DFT results

Task: estimate the DFT (LDA) result for In2GaP3 [Imm2] (on the lattice of In2GaAs3).
Answer: mean NN distance 2.489 Å and average P-site bond length (4 nearest neighbors) 2.554 Å

Task: estimate the DFT-PBEsol result for the barium ruthenium tantalum oxide Ba₂RuTaO₆ [Fm-3m] (+3% uniaxial strain parallel to [001]).
Answer: ρ 8.174 g/cc, mean NN distance 2.166 Å, minimum distance from Ru to its nearest neighbors 2.018 Å, distance from Ru to its farthest first-shell neighbor 2.106 Å and mean lateral strain ε_lat -0.645 %

Task: estimate the DFT (LDA) result for MgZnO2 [P-4m2].
Answer: volume per atom 11.6 Å3/atom

Task: estimate the GLLB-SC result for ordered Ga₀.₅Al₀.₅N [Pmn2₁] (+2.4% uniaxial strain parallel to [100]).
Answer: CBM effective mass 0.26 m0

Task: estimate the HSE06@PBE result for the lead zirconium tin oxide Pb₂ZrSnO₆ [R3m] (under 2.5 GPa pressure).
Answer: calculated electronic band gap 4.09 eV

Q: What does PBE+D3(BJ) give for GeSi₃C₃Sn [Cm] (+3% uniaxial strain parallel to [100])?
A: The calculated lowest direct band-gap energy E_dir is 0.259 eV.

Q: What does DFT-PBEsol give for w-BN?
A: The lowest q = 0 optical phonon frequency ν_opt (minus sign if imaginary) is 468.0 cm-1 and the mean high-frequency relative permittivity is 4.644.
In experiments on BN (phase not stated), the electronic permittivity is 4.5.

Q: What does PET-MAD-S 1.6 (machine-learned potential) give for ZrTi3O8 [C2/m] (-2% biaxial strain in the (001) plane)?
A: The volume per atom is 10.8 Å3/atom.

Task: estimate the DFT-PBEsol result for Fe2Pt3PdNi2 [Pmm2] (-0.8% uniaxial strain along [001]).
Answer: average DOS within approximately ±0.2 eV of the Fermi level 0.922 states/eV per atom, spin polarization P close to the Fermi level -52.37 %, max. atomic spin moment ms 3.096 Bohr magnetons, E_strained − E_unstrained 0.495 meV atom⁻¹ and uniaxial stress σ (positive in tension) -1.375 GPa

Task: estimate the PW91 result for the manganese iron indium oxide MnFeIn₄O₈ [F-43m] ((001) biaxial strain, ε = -1%) (remark: not the ground state).
Answer: max. atomic spin moment ms 4.558 Bohr magnetons

Task: estimate the DFT-PBEsol result for the titanium bismuth aluminum oxide TiBi₂AlO₆ [R3] (+0.75% [11-20]/[0001] shear strain).
Answer: mean NN distance 2.005 Å, minimum distance from Bi to its nearest neighbors 2.352 Å and distance from Bi to its farthest first-shell neighbor 2.501 Å

Q: What does DFT-PBE give for the strontium zirconium tin oxide Sr₂ZrSnO₆ [I4/m] ((110) biaxial strain, ε∥ = +2%, ε⊥ = 0) (remark: doubtful)?
A: The CBM effective mass is 0.45 m0.

Q: What does DFT-HSE06 give for ordered Hf₀.₅Ti₀.₅I₄ [C2]?
A: The calculated electronic band gap is 1.86 eV.

Task: estimate the vdW-DF-cx result for MnGa2O4 [Fd-3m].
Answer: calculated electronic band gap 0.99 eV

Q: What does r2SCAN+D3(BJ) give for ordered ZrSe₁.₅Te₀.₅ [Cm] ((100) biaxial strain, ε = +1%)?
A: The lattice parameter along the a axis is 14.36 Å, the b-axis lattice constant is 3.872 Å, the unit-cell edge length c is 6.709 Å, the ρ is 5.504 g/cc, the mean NN distance is 2.726 Å and the minimum distance from Zr to its nearest neighbors is 2.678 Å.

Task: estimate the DFT-PBEsol result for a sheet of In4TeSeS2 (remark: doubtful).
Answer: ionization potential 5.73 eV

Task: estimate the PBE+D3(BJ) result for a sheet of PbI2 (-1% biaxial strain in its plane).
Answer: calculated electronic band gap 2.66 eV

Q: What does DFT-PBE give for β-quartz GeO₂?
A: The ρ is 3.445 g/cc, the mean NN distance is 1.751 Å, the lattice parameter along the a axis is 5.421 Å, the unit-cell edge length c is 5.944 Å and the shortest Ge nearest-neighbor distance is 1.751 Å.
In experiments on GeO2 (phase not stated), the density is 4.228 g/cm³ (given as specific gravity).

Q: What does DFT-PBEsol give for ordered Hf₀.₂₅Zr₀.₇₅O₂ [C222]?
A: The ε(0) is 15.2.

Task: estimate the SevenNet-0 (machine-learned potential) result for the copper cadmium oxide Cu₂CdO₄ [R3m].
Answer: volume per atom 11.8 Å3/atom

Task: estimate the DFT-PBE result for ordered Sc₀.₆In₀.₄N [I4/mmm].
Answer: CBM effective mass 0.27 m0

Q: What does DFT-HSE06 give for hexagonal Ge₂Sb₂Te₅ [P-3m1]?
A: The calculated electronic band gap is 0.50 eV.
Experiment gives it an optical gap of 0.5 eV (hexagonal).

Q: What does DFT-HSE06 give for CuH4CoO4 [P-1]?
A: The calculated electronic band gap is 3.05 eV.

Q: What does DFT-r2SCAN give for WTeO6 [P4/mmm] (at 10 GPa)?
A: The relative volume change is -3.865 %.

Task: estimate the DFT-PBE result for the tantalum vanadium oxide TaVO₅ [Pm].
Answer: volume per atom 12.9 Å3/atom
Measurements on TaVO5 (Pnma) find a volume of 16.19 Å³/atom (diffraction).

Task: estimate the r2SCAN+rVV10 result for the tin oxide SnO [P6₃mc] (remark: doubtful: it includes the strain energy of another functional's geometry).
Answer: enthalpy of formation -0.88 eV per atom
In experiments on SnO (P4/nmm), the formation enthalpy is -67.7 kcal/mol (291 K).

Q: What does DFT-PBEsol give for MnRu2NiAl4 [Cmmm]?
A: The enthalpy of formation is -0.55 eV per atom.

Q: What does DFT (LDA) give for CdBrI [P-4m2] (keeping the HgBrI lattice) (remark: doubtful: it relaxed to a cell whose proportions differ from the given one's by over 8%)?
A: The bulk modulus K is 23 GPa.

Q: What does DFT (LDA) give for PbMgSSe [P-6m2]?
A: The volume per atom is 30.3 Å3/atom.

Task: estimate the DFT-PBEsol result for GeSi₂O₆ [C222] ((010) biaxial strain, ε = +1.6%).
Answer: calculated electronic band gap 4.30 eV

Task: estimate the DFT-PBEsol result for the lithium tantalum niobium oxide Li₂TaNbO₆ [R3] (under 1.5 GPa pressure).
Answer: volume per atom 10.4 Å3/atom

Q: What does rev-vdW-DF2 give for Mo₂S₂SeTe [P3m1] ((0001) biaxial strain, ε = -1%)?
A: The E_strained − E_unstrained is 2.918 meV atom⁻¹ and the mean in-plane normal stress in the tension-positive convention is -2.268 GPa.